Computed values

compound	symmetry	system	functional	remark	result	lab value
F₆Mn₂V	P3̄1m	-	PBE	-	formation energy -2.3 eV per atom	-
CeF₆Li₂	P3̄1m	-	r²SCAN	-	formation energy -3.6 eV per atom	-
As₂CuGd	I4/mmm	-	r²SCAN	-	maximum magnetic moment on an individual atom 7.04 μB; net magnetization 0.00 T; magnitude of the spin polarisation P at the Fermi energy 0.0 %; energy change from FM to the most stable non-FM ordering -5 meV per magnetic atom	-
B₆CrNb₂	P6/mmm	double counting: fixed, kelvin: 600	PBEsol+DMFT at 600 K with a fixed double counting, paramagnetic	-	DMFT spectral gap in the paramagnetic state 0.0 eV; DMFT local moment m_loc on long timescales 1.7 μB; DMFT instantaneous local magnetic moment 2.47 μB	-
In₃Sn₃U₂	Pmmm	-	r²SCAN	-	maximum magnetic moment on an individual atom 2.52 μB; net magnetization 0.00 T; magnitude of the spin polarisation P at the Fermi energy 0.0 %; energy change from FM to the most stable non-FM ordering -50 meV per magnetic atom	-
CaO₆PbTe	P4₂nm	-	r2SCAN+rVV10	-	formation energy -1.6 eV per atom	-
Hf3As4P2S6	C2/m	-	HSE06	-	calculated band gap 0.4 eV	-
F₅FeLi	C2/c	-	r2SCAN+U	-	mean atomic volume 12 Å3/atom	-
B₄Nb₂Ni₂Zr	Immm	-	r²SCAN	-	mean atomic volume 11 Å3/atom	-
KCr2SbO6	Cmcm	-	r²SCAN	-	density 3.96 g/cm³; ΔE vs. competing phases 18 meV per atom; cohesive energy E_c 4.83 eV per atom	-
In₇K₂Sr	Cmcm	-	r²SCAN	-	density 5.33 g/cm³; ΔE vs. competing phases -8 meV per atom; cohesive energy E_c 2.41 eV per atom; total DOS at the Fermi energy 0.24 per eV per atom	-
Li4SrAs2	R-3m	-	r2SCAN+rVV10	-	magnetic moment 0.0 μ_B/atom	-
BaSn₃	I4/mmm	-	r²SCAN	-	mean atomic volume 32 Å3/atom	BaSn3 (P63/mmc): volume 30.93 Å³/atom (120 K, diffraction)
AcLaNiO₄	I4mm	-	r2SCAN+U+rVV10	-	density 8.33 g/cm³; ΔE vs. competing phases 6 meV per atom	-
BrFeI₃Rb₂	P2	-	r2SCAN+U	-	mean atomic volume 53 Å3/atom	-
Ba₂CoO₆Sb	P4mm	-	HSE06	-	calculated band gap 3.1 eV	-
S₄TaTl₃	R3c	-	r²SCAN	-	magnetic moment 0.0 μ_B/atom	-
HMn₂O₄	Pm	-	r2SCAN+U	-	calculated band gap 1.5 eV	-
Cl₉K₃W₂	R3	-	r²SCAN	-	formation energy -1.5 eV per atom	Cl9K3W2 (P63/m): formation enthalpy -1.743 eV/atom (298 K, combustion and solution calorimetry)
Mn₂O₆VW	P1	-	HSE06	-	E_g (HSE06) 1.18 eV	-
η-carbide CFe₃W₃	-	-	r²SCAN	-	calculated band gap 0.0 eV	-
K₂Mn₃S₄	C222	-	r²SCAN	-	maximum magnetic moment on an individual atom 4.06 μB; net magnetization 0.28 T	-
CsPaF6	P-31c	-	r²SCAN	-	density 4.03 g/cm³; ΔE vs. competing phases 36 meV per atom; cohesive energy E_c 5.37 eV per atom	-
Ni₆Sn₂Y	P6mm	-	r²SCAN	-	density 8.43 g/cm³; ΔE vs. competing phases 46 meV per atom; cohesive energy E_c 4.55 eV per atom; total DOS at the Fermi energy 0.80 per eV per atom	-
KCrVF6	Cmc21	-	r2SCAN+U	-	mean atomic volume 15 Å3/atom	-
Ag₂BiCs	I4₁/amd	-	HSE06	-	calculated band gap 0.2 eV	-
Fe₃O₆Ta	P1	-	r2SCAN+U	-	calculated smallest direct band-gap energy E_g,dir 1.23 eV	-
Co₅I₁₂Na₂	P2/m	-	r2SCAN+U	the magnetic order is undecided	magnetic moment 0.0 μ_B/atom	-
ScB12	Fm-3m	-	PBE	-	magnetic moment 0.0 μ_B/atom	-
NiMnSe3	P21/c	-	r2SCAN+rVV10	-	maximum magnetic moment on an individual atom 4.35 μB; net magnetization 0.00 T; energy change from FM to the most stable non-FM ordering -24.8 meV per magnetic atom	-
AlLiSc₂Sn₂	Immm	-	r²SCAN	-	bulk modulus 68 GPa	-
Ba3MnO4	R-3c	-	r2SCAN+rVV10	-	calculated band gap 0.8 eV	-